formula, symmetry, case, theory, mean atomic volume [Å³/atom], experimental value
orthorhombic Pb2Cd2SeTe3, Pmmm, -, GGA-PBEsol, 29.0, -
CuAu-I Ga0.5Al0.5As, -, under biaxial strain of +2% in the (001) plane, LDA, 22.7, -
orthorhombic Ta3NbSe16I2, F222, uniaxial [001] strain of +2%, GGA-PBEsol, 26.2, -
β-mercury(II) sulfide, -, -, CHGNet 0.3.0 (machine-learned potential), 27.0, volume = 25.05 Å³/atom (diffraction)